DFT results

formula	symmetry	system	experimental value	theory	result
CuCPS	R3m, no. 160	-	-	MS2	atomic volume 19.7 Å³ per atom
thiourea (CH$_{4}$N$_{2}$S)	P-42$_{1}$m, no. 113	-	-	rVV10	atomic volume 12.2 Å³ per atom
C$_{6}$H$_{3}$Cl$_{2}$NO$_{2}$	P2$_{1}$/m, no. 11	P = 6 GPa	C6H3Cl2NO2 (P21/m) at ambient pressure: volume = 13.26 Å³/atom (293 K, diffraction)	PET-OMat-S+D3(BJ) (machine-learned potential)	atomic volume 10.0 Å³ per atom
Nb2MoRu	P4/mmm	-	-	DFT (PBEsol)	DOS within ~0.2 eV of E$_{F}$ 0.487 states/eV per atom
indium oxide (In$_{2}$O$_{3}$)	Pnma, no. 62	-	In2O3 (R-3c): volume = 12.61 Å³/atom (diffraction)	DFT (r2SCAN)	atomic volume 11.9 Å³ per atom
GaAl$_{4}$N$_{2}$As$_{3}$	I-4m2, no. 119	-	-	HISS	atomic volume 16.6 Å³ per atom
LiLa$_{2}$NbO$_{6}$	P2$_{1}$/c, no. 14	-	-	B1WC	theoretical E$_{g}$ (direct) 5.058 eV
CaPdGa	P21/c	+1% biaxial strain in the (100) plane	-	DFT (PBEsol)	DOS within ~0.4 eV of E$_{F}$ 0.416 states/eV per atom; strain energy 1.040 meV per atom; direction-averaged in-plane stress σ$_{ip}$ (positive for tension) 0.803 GPa